DFT results

Measurements on Li2SiO3 (Cmc21) find a volume of 9.83 Å³/atom (298 K, diffraction). With DFT-PBE, we obtain for Li$_{2}$SiO$_{3}$ in Cmc2$_{1}$, #36 a V/N of 10.2 Å³/atom.

With PET-MAD-S 1.6 (machine-learned potential), we obtain for Sn3Ge4Te7 in C2/m a K$_{0}$ of 40 GPa.

With DFT (r2SCAN), we obtain for Hf$_{2}$Rh in I4/mcm, #140 a density of electronic states g(E) within roughly 0.2 eV on either side of the Fermi level of 1.102 states/eV per atom.

Calculations on Pb$_{2}$TiSnO$_{6}$ in Pmm2, #25 with DFT-PBEsol yield an a-axis lattice constant of 3.998 angstrom, a lattice constant b of 7.935 angstrom, a c-axis length of 4.146 angstrom, a crystal density of 8.548 g/cm³, a mean nearest-neighbor separation of 2.048 angstrom and a minimum distance from O to its nearest neighbors of 1.775 angstrom.

Calculations on ZnCl2 in R-3m with DFT (r2SCAN) yield a calculated minimum vertical band gap of 4.976 eV.

With PET-OMAD-S (machine-learned potential), we obtain for K2CuLaCl6 in Fm-3m (at 6 GPa) a V/N of 24.4 Å³/atom.

With PET-MAD-S 1.6 (machine-learned potential), we obtain for Pb3CGe2 in Cm a ΔH$_{f}$ of 0.72 eV per atom.

In the lab, YPO4 (I41/amd) shows a density of 4.31 g/cm³ and a = 6.89, c = 6.04 Å (xenotime, natural mineral). Calculations on zircon-type YPO$_{4}$ with DFT (r2SCAN) yield a crystal density of 4.266 g/cm³, a mean nearest-neighbor separation of 1.667 angstrom, an a-axis lattice constant of 6.891 angstrom, a c-axis length of 6.029 angstrom and an average nearest-neighbor distance at the 4-coordinate P site of 1.538 angstrom.

With DFT-PBEsol, we obtain for a 2D sheet of Sn$_{2}$GeMgO$_{4}$ (-0.8% uniaxial strain along a shortest lattice vector) a lateral strain ε$_{lat}$ (in-plane) of 0.825 %.

Calculations on Rh$_{3}$PtNi$_{2}$Al$_{6}$ in P4mm, #99 (-0.75% biaxial strain in the (001) plane) with AM05 yield a density of electronic states g(E) within roughly 0.4 eV on either side of the Fermi level of 0.378 states/eV per atom, a strain energy E$_{s}$ of 0.472 meV per atom and a mean in-plane stress σ$_{∥}$ (positive = tensile) of -0.864 GPa.

Calculations on PdPtNi2Si4 in Pm (+1.5% uniaxial strain along [010]) with DFT (r2SCAN) yield a calculated bandgap of 0.00 eV.

With DFT (r2SCAN), we obtain for TiRu3Al6 in Amm2 (at 5 GPa) an a-axis lattice constant of 4.318 angstrom, a lattice constant b of 4.315 angstrom, a c-axis length of 14.70 angstrom, a crystal density of 6.219 g/cm³, a mean nearest-neighbor separation of 2.548 angstrom and a minimum distance from Al to its nearest neighbors of 2.492 angstrom.

In experiments on CuCl (F-43m), the hole mass is 1.8 m_e (single crystal), the shear modulus is 8.9 GPa, the Young's modulus is 24.8 GPa, the C11 is 47 GPa (sphalerite, 300 K) and the C12 is 36.3 GPa (cubic, single crystal, 298 K). With DFT (LDA), we obtain for zinc-blende CuCl in F-43m, #216 a hole effective mass (harmonic mean over directions) of 0.613 m_e, a G$_{Hill}$ of 7.29 GPa, a polycrystalline Young's modulus (Hill) of 21.22 GPa, a c$_{11}$ of 84.49 GPa and a c$_{12}$ of 79.24 GPa.

In the lab, SnO2 (P42/mnm) shows a formation enthalpy of -138.7 kcal/mol, or -2.005 eV/atom (298 K, CO/CO2 equilibrium). With DFT (r2SCAN), we obtain for SnO$_{2}$ in P3$_{2}$21, #154 a ΔH$_{f}$ of -1.45 eV per atom.

With DFT-PBE, we obtain for GdCuPb in P6$_{3}$/mmc, #194 a maximum site-projected spin moment of 6.797 Bohr magnetons.

Calculations on rock-salt VH in Fm-3m, #225 with WC (remark: without LO-TO splitting) yield a maximum zone-center phonon frequency (no LO-TO splitting) of 1029 1/cm.

With PBE+U, we obtain for Cu2CrF6 in P42/mnm a maximum site-projected spin moment of 2.960 Bohr magnetons.

With DFT-PBE, we obtain for Si$_{2}$Mo$_{2}$CN in Cmmm, #65 a density of electronic states g(E) within roughly 0.2 eV on either side of the Fermi level of 0.550 states/eV per atom.

Calculations on MnAl in Pm-3m, #221 (on the lattice of MnRh) with DFT (LDA) yield a mean nearest-neighbor separation of 2.558 angstrom and an average nearest-neighbor distance at the 8-coordinate Al site of 2.558 angstrom.

Calculations on langasite-type Ba$_{3}$Ga$_{3}$Si$_{2}$NbO$_{14}$ (+5.4% shear strain between [1-100] and [0001]) with HSE06@PBE yield a calculated minimum vertical band gap of 5.633 eV.

With PBE+D3(BJ), we obtain for NbWS$_{3}$Se in P3m1, #156 a softest optical mode frequency at q = 0 (negative if unstable) of 27.79 1/cm.

With PET-OMAD-S (machine-learned potential), we obtain for InGaPSb in Pmm2, #25 a V/N of 26.8 Å³/atom.

With DFT-PBE, we obtain for ordered Ge$_{0.25}$Si$_{0.75}$O$_{2}$ in P2/m, #10 a transverse elastic wave velocity in the polycrystal of 6.143 km s⁻¹ and an elastic Debye temperature θ$_{D}$ of 992.9 K.

With DFT-PBE, we obtain for MgZn$_{2}$O$_{3}$ in Cmc2$_{1}$, #36 an a-axis lattice constant of 3.300 angstrom, a lattice constant b of 17.05 angstrom, a c-axis length of 5.258 angstrom, a crystal density of 4.561 g/cm³, a mean nearest-neighbor separation of 1.993 angstrom and a minimum distance from O to its nearest neighbors of 1.980 angstrom.

With DFT-PBEsol, we obtain for Y$_{3}$Sc$_{2}$GaN$_{6}$ in P3m1, #156 (+0.8% biaxial strain in the (11-20) plane) an out-of-plane strain normal to (11-20) of -0.537 %.

With PBE+SOC, we obtain for CrB-type YGe a density of electronic states g(E) within roughly 0.2 eV on either side of the Fermi level of 0.478 states/eV per atom and an average v$_{F}$ of 4.726 10⁵ m/s.

Calculations on YAl$_{2}$N$_{3}$ in P-3m1, #164 with DFT-PBE yield an average electron effective mass of 0.37 m_e.

With revPBE, we obtain for ordered AlP$_{0.5}$As$_{0.5}$ in R3m, #160 an average electron effective mass of 0.33 m_e.

With rev-vdW-DF2, we obtain for BiMnS3 in C2/m (+0.75% biaxial strain in the (010) plane) a maximum site-projected spin moment of 2.581 Bohr magnetons, a strain energy E$_{s}$ of 0.296 meV per atom and a mean in-plane stress σ$_{∥}$ (positive = tensile) of 0.393 GPa.

Calculations on SnO in Pmn21 with DFT (r2SCAN) (remark: doubtful: it includes the strain energy of another functional's geometry) yield a total-energy difference E − E_Cmc21 of -60.03 meV per atom.

With MACE-MPA-0 (machine-learned potential), we obtain for Pb$_{2}$ZrSnO$_{6}$ in P4mm, #99 a V/N of 14.7 Å³/atom.

With DFT-PBEsol, we obtain for Na$_{6}$SbBi in P-6m2, #187 (-1% uniaxial strain along [0001]) (remark: doubtful: the gap is so narrow that the bands may be crossed or inverted) a calculated minimum vertical band gap of 0.083 eV.